## trigonal InAlAsSb [No. 156], (11-20) slab, 13.0-Å-thick slab
DFT-PBE results
calculated smallest direct gap: 0.825 eV

## monoclinic AlTaO4 [No. 13]
DFT-r2SCAN results
volume: 10.1 Å³/atom
experimental value: AlTaO4 (C2/m): volume 11.73 Å³/atom (diffraction)

## rhombohedral Mg4AlSb [No. 166]
DFT-PBEsol results
volume: 25.0 Å³/atom

## Na4BrCl3 [Pm-3m]
DFT-r2SCAN results
remark: doubtful: the differences between the cells may be largely numerical noise or rounding
volume: 23.0 Å³/atom

## β-Y2Si2O7 [C2/m], (110) surface, 10.7 Å film
DFT-PBEsol results
electron affinity: 2.07 eV

## trigonal GaAl3N4 [No. 156], neutral missing aluminum atom (V_Al) (site 2 of 3), supercell of 32 atoms
DFT (LDA) results
remark: doubtful: the moment doesn't fit the electron count, so bands are partly filled on this k-mesh
net spin moment of the cell: 1.625 μB
largest spin moment on one atom: 0.387 μB

## Mg4SSeTe2 [Pm], Bi substituting for Se, 1 in 4
MACE-MPA-0 (machine-learned potential) results
substitution energy: 2.71 eV

## hexagonal MoTe2, 2D sheet, number of layers: 3
DFT (LDA) results
cleavage energy: 0.25 J/m2

## In2PAs [R3m], (11-20) surface, 6.4 Å film
DFT-r2SCAN results
electron affinity: 4.42 eV

## orthorhombic Nb2O5 [No. 59], (010) slab, 12.9-Å-thick slab
BLYP results
ionization potential: 5.64 eV
experimental value: Nb2O5 (phase not stated): ionisation energy 7.79 eV

## orthorhombic Ti6CN5 [No. 65], neutral boron interstitial (B_i), 24-atom cell, μ_i = μ_i(pure element)
DFT-PBE results
formation energy: 4.56 eV

## Mg2OsH6 [Fm-3m], Sc substituting for Mg, 1 in 16
DFT-PBEsol results
remark: doubtful
net spin moment of the cell: 0.326 μB
largest spin moment on one atom: 0.068 μB

## LaCo2B2 [I4/mmm], (100) surface, 5.3 Å film
DFT-PBEsol results
density of states within about 0.2 eV of the Fermi level: 0.682 states/eV per atom

## hexagonal Rh6B2Sn5 [No. 189]
DFT (LDA) results
density of states within about 0.4 eV of the Fermi level: 0.312 states/eV per atom

## monoclinic As2Se3 [No. 14]
PBE+D3(BJ) results
volume: 24.1 Å³/atom
experimental value: volume 25.93 Å³/atom (diffraction)

## orthorhombic PtNiSi2 [No. 26], (010) slab, 17.6-Å-thick slab
DFT (LDA) results
density of states at the Fermi level: 0.500 states/eV per atom

## monoclinic HfTaPtSe6 [No. 8]
DFT (LDA) results
remark: doubtful
density of states within about 0.2 eV of the Fermi level: 0.426 states/eV per atom

## PdNiSi [P3m1], (11-20) surface, 5.9 Å film
DFT (LDA) results
work function: 4.84 eV

## trigonal Cd2Hg2SeTe3 [No. 156], (11-20) slab, 6.8-Å-thick slab
AM05 results
ionization potential: 5.37 eV

## Na3As-type Li3P, germanium replacing phosphorus (Ge_P), biaxial ε_∥ = +2% on (0001), 12.5% Ge
r2SCAN+D3(BJ)-ATM results
remark: doubtful
net spin moment of the cell: 0.111 μB
largest spin moment on one atom: 0.024 μB

## tetragonal SnSiC2 [No. 122], (110) slab, 8.4-Å-thick slab
DFT-PBE results
surface energy: 2.30 J/m2

## monoclinic Ga3As2Sb [No. 9], (010) slab, 7.1-Å-thick slab
HSE06@PBE results
electron affinity: 3.62 eV

## scheelite-type AgReO4
HSEsol results
calculated smallest direct gap: 3.938 eV

## monoclinic W2Mo5 [No. 12], (001) slab, 5.2-Å-thick slab
DFT-PBEsol results
density of states within about 0.2 eV of the Fermi level: 1.141 states/eV per atom

## PtPdSi [F-43m]
DFT-PBE results
remark: doubtful
density of states within about 0.4 eV of the Fermi level: 0.391 states/eV per atom

## orthorhombic GaAlN2 [No. 31]
DFT-PBEsol results
formation energy: -1.07 eV/atom

## triclinic Sc2AlIn3N6 [No. 1]
DFT-PBE results
remark: doubtful
hole mass (harmonic mean over directions): 1.870 m_e

## trigonal HfTiS4 [No. 156], vanadium replacing titanium, sublattice concentration 1/4
PBE0 results
remark: doubtful: the k-mesh, or the interpolation on it, may be too coarse
calculated widest gap near the Fermi level: 0.715 eV
calculated gap between filled and empty levels: 0.715 eV

## hexagonal NaBaP [No. 189], (10-10) slab, 20.4-Å-thick slab
r2SCAN+D3(BJ)-ATM results
calculated band gap: 0.87 eV

## cubic Li8SeS3 [No. 221]
DFT-PBE results
static dielectric constant: 8.0

## monoclinic PbCd2SeTe2 [No. 8]
PBE0 results
calculated band gap: 2.40 eV

## Ba4I5Cl3 [Pm]
DFT-r2SCAN results
elastic Debye temperature: 149.9 K